Computed values

cubic perovskite CsPbF3 was studied in r²SCAN, where its hole mass (harmonic mean over directions) equals 0.363 m_e.

33R-SiC (R3m) (-0.8% uniaxial deformation along [0001]) was studied in PET-OMAD-S+D3(BJ) (machine-learned potential), where its volume equals 10 Å³ per atom. When unstrained SiC (P3m1) is measured, the volume is 10.35 Å³/atom (diffraction).

Within SevenNet-0+D3(BJ) (machine-learned potential), 2H-WSe2 is found to have a volume of 20 Å³ per atom. As measured, it has a volume of 20.15 Å³/atom (diffraction).

Within PBE, CdZn3S4 (P3m1) (+1.5% biaxial strain parallel to (10-10), zero out-of-plane strain) (remark: without LO-TO splitting) is found to have a top optical phonon of 311 cm⁻¹.

B2 MgSc (initialized in the CsCl-type phase) was studied in PBEsol, where its density of states within about 0.4 eV of the Fermi level equals 1.107 states/eV per atom and its energy relative to the CuPt type structure equals -56.77 meV/atom.

A sheet of WMo2S6 was studied in GFN1-xTB (tight binding), where its hole mass (harmonic mean over directions) equals 1.454 m_e.

Sr2RuFeO6 (Fm-3m) was studied in r²SCAN, where its Poisson's ratio (Hill average) equals 0.268, its longitudinal speed of sound in a polycrystal equals 7.095 km/s, its transverse speed of sound in a polycrystal equals 3.993 km/s and its elastic Debye temperature equals 575.6 K.

Within LDA, Au3CuSi4 (P2/m) is found to have a density of states within about 0.2 eV of the Fermi level of 0.347 states/eV per atom.